Computed values

Calculations on a (10-10)-oriented surface of trigonal Ga2Mn2Ge (P-3m1) (10.6 Å thick film) with HSE06 yield a magnetic moment per atom of 1.33 μB/atom. With PBEsol, we obtain for a (101)-oriented surface of tetragonal RhMo2V3 (P4/mmm) (5.7 Å thick film) a surface energy γ of 3.15 J/m2. Calculations on a (100)-oriented surface of tetragonal MoV8 (I4/mmm) (8.9 Å thick film) with LDA (remark: doubtful: it includes the strain energy of another functional's geometry) yield a surface energy γ of 2.97 J/m2. Calculations on a (110)-oriented surface of tetragonal PtIrGe4 (I4_1/amd) (4.2 Å thick film) with HSE06 yield an electronic DOS in a window of about ±0.2 eV centered on the Fermi energy of 0.369 states/eV per atom. With LDA, we obtain for a V(Br)× center in tetragonal Zn2PBr (I-42d) (simulation box of 32 atoms) (remark: doubtful) a total spin moment ms of the cell of 0.112 Bohr magnetons and a largest local spin magnetic moment μ_spin of 0.005 Bohr magnetons. With PBEsol, we obtain for a Cd(Pd) center (9-fold site) in orthorhombic Ga2Pd5Ba (Immm) (on 1 of 20 sublattice sites) an electronic DOS in a window of about ±0.4 eV centered on the Fermi energy of 0.366 states/eV per atom. With BEEF-vdW, we obtain for monoclinic Ti2Mo2HfS5Se5 (Cm) (remark: doubtful: it includes the strain energy of another functional's geometry) a formation energy from the elements of -0.93 eV/atom. Calculations on Ta16Ru2C9 (C2/m) (middle pair) with r2SCAN+SOC (remark: doubtful: it includes the strain energy of another functional's geometry) yield a pair interaction energy E_int (negative values indicate attraction) of -0.244 eV. With PET-OMat-S (machine-learned potential), we obtain for a Sn(Al) center (site 1 of 2) in rhombohedral Al2InBP4 (R3m) (on 1 of 8 sublattice sites) a substitutional energy of 1.61 eV. Calculations on a Bi(As) center in chalcopyrite ZnSiAs2 (on 1 of 16 sublattice sites) with HSE06 yield a computed widest DOS gap near the Fermi level EF of 1.609 eV and a computed electronic gap between occupied and empty levels of 1.609 eV. Measurements on undoped ZnSiAs2 (I-42d) find a band gap of 1.7 eV. Calculations on the (010) surface of Mg2Pt3Al (Cmmm) (12.3 Å film) with HSE06 (remark: doubtful: it includes the strain energy of another functional's geometry) yield a surface energy γ of 1.71 J/m2. Calculations on NaAgGaAlO4 (I-4) with MACE-MPA-0 (machine-learned potential) yield a second-order elastic constant C44 of 51.42 GPa, a maximum zone-centre phonon frequency ω_max of the modelled cell of 728.2 cm⁻¹, a Hill-averaged Poisson ratio of 0.322, a polycrystalline longitudinal elastic wave velocity vl of 5.395 km/s, a vt (polycrystal) of 2.765 km/s and a ΘD (elastic) of 387.9 K.